Simulation summary

orthorhombic SnGeO<sub>3</sub> (Cmcm)
functional: MACE-MPA-0 (machine-learned potential)
volume: 14.5 Å³ per atom

cubic HfVF<sub>6</sub> (Fm-3m)
functional: DFT-PBEsol
volume: 16.4 Å³ per atom
measured: volume 16.25 Å³/atom (diffraction)

monoclinic AlGa<sub>3</sub>Te<sub>3</sub>Se (Cm), +1% biaxial strain in the (001) plane
functional: SOGGA11
calculated band gap: 0.81 eV

monoclinic MnHgF<sub>2</sub> (C2/m), +3% biaxial strain in the (001) plane, other dimensions held
functional: DFT-PBEsol
remark: doubtful
energy relative to the unstrained cell: 9.318 meV/atom

Ba2AlSnP (P21/m, no. 11)
functional: DFT-HSE06
calculated smallest direct gap: 0.834 eV

rhombohedral Sr<sub>3</sub>Al<sub>2</sub>O<sub>6</sub> (R-3c)
functional: MS1
volume: 15.6 Å³ per atom

monoclinic C<sub>16</sub>H<sub>12</sub>Se<sub>2</sub> (P2<sub>1</sub>/c)
functional: r²SCAN+rVV10
remark: doubtful: the result may have an error that comes from the set-up or the analysis
mean electron effective mass: 6.81 electron masses

triclinic C<sub>12</sub>H<sub>16</sub>Cl<sub>4</sub>N<sub>2</sub>O<sub>6</sub>Pt (P-1), at 8 GPa
functional: EV93
mean electron effective mass: 1.37 electron masses